Simulation summary

Task: estimate the DFT (PBEsol) result for tetragonal W3Ta2Zr in P4/mmm.
Answer: atomic volume 17.1 Å³/atom

Task: estimate the DFT (PBEsol) result for monoclinic Pd2ScZn2 in C2/m.
Answer: atomic volume 15.4 Å³/atom

In the lab, unstrained HgTe (F-43m) shows a volume of 33.70 Å³/atom (diffraction).
Task: estimate the optB88-vdW result for HgTe in P3221 (+2% biaxial strain in the (11-20) plane).
Answer: atomic volume 33.0 Å³/atom

Task: estimate the WC result for hexagonal AlZnLa in P-6m2.
Answer: atomic volume 23.0 Å³/atom

Task: estimate the DFT (PBEsol) result for SnGeO4 in I41md.
Answer: atomic volume 10.8 Å³/atom

Task: estimate the DFT (PBEsol) result for AlIn3Sn2S2 in C2.
Answer: atomic volume 28.9 Å³/atom

Q: What does DFT (PBEsol) give for tetragonal Cd2SSe in P-4m2 (biaxially strained by +4.5% in the (110) plane)?
A: The atomic volume is 26.9 Å³/atom.

Q: What does DFT (PBEsol) give for trigonal Mn2EuP2 in P-3m1?
A: The atomic volume is 16.3 Å³/atom.

Q: What does MACE-MPA-0 (machine-learned potential) give for monoclinic BaSi4O9 in C2?
A: The atomic volume is 11.8 Å³/atom.

Q: What does r2SCAN+SOC give for trigonal ZnHg2MgTe4 in P3m1?
A: The atomic volume is 33.2 Å³/atom.

As measured, RuSrO3 (Pnma) has a volume of 12.08 Å³/atom (diffraction).
Task: estimate the DFT (r2SCAN) result for orthorhombic RuSrO3 in Imma.
Answer: atomic volume 12.1 Å³/atom

When unstrained PbTiO3 (P4mm) is measured, the volume is 12.62 Å³/atom (298 K, diffraction).
Task: estimate the DFT (PBEsol) result for tetragonal PbTiO3 in P4mm (+2% biaxial strain in the (110) plane).
Answer: atomic volume 13.1 Å³/atom